DFT results

When Zr4CdGa (space group I422) (-2% [110] uniaxial strain) is calculated with r2SCAN+SOC, the cell volume per atom is 21.3 Å³ per atom.

We ran DFT-r2SCAN on NbW2Mo9 (space group Immm) (+1.5% biaxial strain parallel to (010), zero out-of-plane strain) and found that its nearest-neighbor distance averaged over all atoms is 2.733 angstrom, its d_min(W–first shell) is 2.743 angstrom and its d_max from W to its first coordination shell is 2.781 angstrom.

When LaYV2O8 (space group I-4m2) (at 6 GPa) is calculated with DFT-r2SCAN, the static dielectric constant ε0 is 10.9.

We ran PET-OMAD-S (machine-learned potential) on CSi3 (space group P-3m1) and found that its cell volume per atom is 14.5 Å³ per atom.

When MgAgZn2 (space group P4/mmm) is calculated with vdW-DF-cx, the enthalpy of formation is -0.07 eV per atom.

We ran PET-OMat-S (machine-learned potential) on ZrPt2Ag (space group I4/mmm) (remark: without LO-TO splitting) and found that its highest Γ-point phonon frequency is 193 cm^-1.

We ran DFT-PBEsol on Mg2NiCu (space group Fm-3m) and found that its resistivity ρ at 300 K is 5.3 micro-ohm cm.

We ran PBEsol+U+SOC on LuZnSn2 (space group P4/nmm) and found that its calculated E_gap is 0.00 eV.

We ran DFT (LDA) on CaCd2ZnTe4 (space group R3m) (remark: without LO-TO splitting) and found that its highest Γ-point phonon frequency is 231 cm^-1.

When SrAs2Se4 (space group P1) is calculated with PET-OMAD-S (machine-learned potential), the θD from elastic constants is 144.5 K.

When Cu2CdTiS4 (space group I-42m) (-0.5% [100] uniaxial strain) is calculated with DFT-HSE06, the calculated smallest valence-to-conduction band gap at the same k-point is 1.845 eV.

We ran PBEsol on HSE06 bands + SOC on 2H-tungsten diselenide and found that its electron mobility along the c axis at 300 K is 210.5 cm2/V·s, its one-third of the trace of the hole mobility tensor at 300 K is 447.9 cm2/V·s, its basal-plane hole mobility at 300 K is 508.8 cm2/V·s, its hole mobility parallel to c at T = 300 K is 325.9 cm2/V·s, its 300 K mobility of holes in the loading direction is 508.8 cm2/V·s and its average μh normal to the stress axis at 300 K is 417.4 cm2/V·s. Experiment gives it an electron mobility of 100 cm²/(V s), a hole mobility of 80 cm²/(V s), a hole mobility of 178 cm²/(V s) (4.3e+16 carriers per cm³, in the basal plane, 295 K, Hall mobility, van der Pauw Hall effect) and a hole mobility of 200 cm²/(V s) (single crystal, 1e+17 carriers per cm³, p-type, as-grown).

We ran DFT-PBEsol on RaS2 (space group C2/c) (biaxially strained by -0.8% in the (001) plane) (remark: without LO-TO splitting) and found that its highest Γ-point phonon frequency is 456 cm^-1.

We ran DFT-PBEsol on TiMnRhSn (space group F-43m) and found that its isotropic shear modulus μ (Hill approximation) is 96.58 GPa, its Young's modulus (Voigt–Reuss–Hill average) is 250.3 GPa, its C11 is 323.8 GPa, its C12 is 144.4 GPa, its C44 is 101.5 GPa and its Poisson's ratio (Voigt–Reuss–Hill average) is 0.296.

When barium hexafluoroplatinate (space group R-3m) is calculated with revTPSS (remark: doubtful: it includes the strain energy of another functional's geometry), the enthalpy of formation is -2.37 eV per atom.

When BiSbSe2Te (space group P21/m) is calculated with r2SCAN+D3(BJ), the enthalpy of formation is -0.28 eV per atom.

We ran optB88-vdW on Hf2AuCu (space group P4/mmm) and found that its density of states N(E) averaged over approximately EF ± 0.2 eV is 1.160 states/eV per atom and its mean Fermi speed is 2.616 10⁵ m/s.

We ran DFT-PBEsol on LuZrTaO6 (space group P42nm) and found that its static dielectric constant ε0 is 33.6.

We ran HSEsol on TaB (space group Cmcm) (-0.8% biaxial strain in the (001) plane) and found that its calculated E_gap is 0.00 eV. In the lab, unstrained TaB (Cmcm) shows a band gap of 0 eV (a metal, no gap).

We ran HSE06+D3(BJ) on P4Te3 (space group R-3m) (at 1.5 GPa) and found that its cell volume per atom is 20.2 Å³ per atom.

When Y2Co2In (space group Immm) is calculated with HISS (remark: doubtful: the cell isn't fully relaxed), the calculated E_gap is 0.00 eV.

When TiMoGeC3 (space group P3m1) is calculated with DFT-PBEsol, the C33 is 248.0 GPa, the C44 is 57.56 GPa, the Poisson's ratio (Voigt–Reuss–Hill average) is 0.342, the vL (polycrystal) is 7.028 km s⁻¹, the polycrystalline shear wave velocity is 3.447 km s⁻¹ and the θD from elastic constants is 497.1 K.

When Mn2CoSn3 (space group Cmmm) is calculated with DFT-PBEsol, the vL (polycrystal) is 4.970 km s⁻¹, the polycrystalline shear wave velocity is 2.713 km s⁻¹ and the θD from elastic constants is 347.1 K.

We ran DFT (LDA) on WC-type niobium nitride (+3.6% shear, axes [11-20] and [0001]) (remark: without LO-TO splitting) and found that its highest Γ-point phonon frequency is 590 cm^-1.

We ran DFT-r2SCAN on Ti3InN (space group Pm-3m) (+2% biaxial strain in the (001) plane) and found that its crystal density is 6.136 g/cm³, its nearest-neighbor distance averaged over all atoms is 2.252 angstrom, its d_min(N–first shell) is 2.027 angstrom, its d_max from N to its first coordination shell is 2.132 angstrom and its relative change in the (001) interplanar spacing is -3.048 %. As measured, unstrained Ti3InN (cubic, Pm-3m) has a density of 6.15 g/cm³ (X-ray density).

We ran DFT (LDA) on Bi2Te3-type indium(III) telluride (space group R-3m) (+2.4% [0001] uniaxial strain) (remark: without LO-TO splitting) and found that its highest Γ-point phonon frequency is 148 cm^-1.

We ran HSE06+BSE on ordered Mg0.75Zn0.25O (space group Pmmm) (biaxially strained by +1.2% in the (001) plane) and found that its BSE refractive index at 589 nm is 1.932.

We ran MS-PBEl on TiVCr4 (space group F-43m) (lattice parameters set to TiTaCr4 values) and found that its density of states N(E) averaged over approximately EF ± 0.2 eV is 0.674 states/eV per atom.

When AgTaCl6 (space group R-3) (at p = 1 GPa) is calculated with HISS, the calculated smallest valence-to-conduction band gap at the same k-point is 3.778 eV.

When HfScAu8Zn2 (space group P-1) is calculated with PET-OMat-S (machine-learned potential), the compression modulus is 120 GPa.

When Lu2ScCo3C6 (space group C2) is calculated with DFT-r2SCAN, the crystal density is 8.091 g/cm³, the nearest-neighbor distance averaged over all atoms is 1.793 angstrom, the length of lattice vector a is 8.089 angstrom, the b lattice parameter is 5.874 angstrom, the length of lattice vector c is 5.574 angstrom and the β (conventional cell) is 94.00 °.

When ordered K0.5Rb1.5GeAs2 (space group Cm) is calculated with DFT-HSE06, the maximum zone-centre vibrational frequency of the computational cell is 275.4 cm^-1 and the E_mix (ref. Rb2GeAs2 and K2GeAs2, both Ibam) is 2.092 meV per atom.